* BN, sheet: HSE06@PBE computed smallest direct gap 6.135 eV
* Cs2CdS2O6 (space group #166): revPBE (remark: doubtful: it relaxed to a cell whose proportions differ from the given one's by over 8%) computed smallest direct gap 3.178 eV
* ordered Ga0.5Al1.5O3 (space group #8), under biaxial strain of -0.75% in the (001) plane: PBEsol computed smallest direct gap 4.178 eV [measured: Ga0.5Al1.5O3 (alloy, R-3c): band gap = 7.88 eV (film, XPS energy-loss onset)]
* defect chalcopyrite zinc gallium selenide, [110]–[001] shear strain: +1.5%: HSE06@PBE computed smallest direct gap 2.332 eV [measured: unstrained ZnGa2Se4 (defect chalcopyrite, I-4): band gap = 2.2 eV (298 K, approximate)]
* HfSSe (space group #12): GW (G₀W₀@PBE) computed smallest direct gap 1.140 eV
* ordered InSe0.5S0.5 (space group #187): LDA computed smallest direct gap 0.333 eV
* 2H-molybdenum ditelluride (space group #194), under biaxial strain of +1% in the (0001) plane: HSE06@PBE computed smallest direct gap 1.392 eV [measured: unstrained MoTe2 (P63/mmc): smallest direct gap = 1.03 eV (room-temperature photoluminescence)]
* cadmium(II) chloride (CdCl2), isolated sheet: PBEsol computed smallest direct gap 3.996 eV
* ruthenium(VIII) oxide (RuO4) (space group #15): vdW-DF-C09 computed smallest direct gap 2.182 eV
* HfTiZr2O8 (space group #121), under biaxial strain of +2% in the (100) plane: PBEsol computed smallest direct gap 3.533 eV
* SnGe3Te4 (space group Pm): PBE (remark: doubtful: the gap is so narrow that the bands may be crossed or inverted) computed smallest direct gap 0.453 eV
* 1T-hafnium disulphide (space group #164), [1-100]–[11-20] shear strain: +1.12%: PBE+D3(BJ) computed smallest direct gap 1.813 eV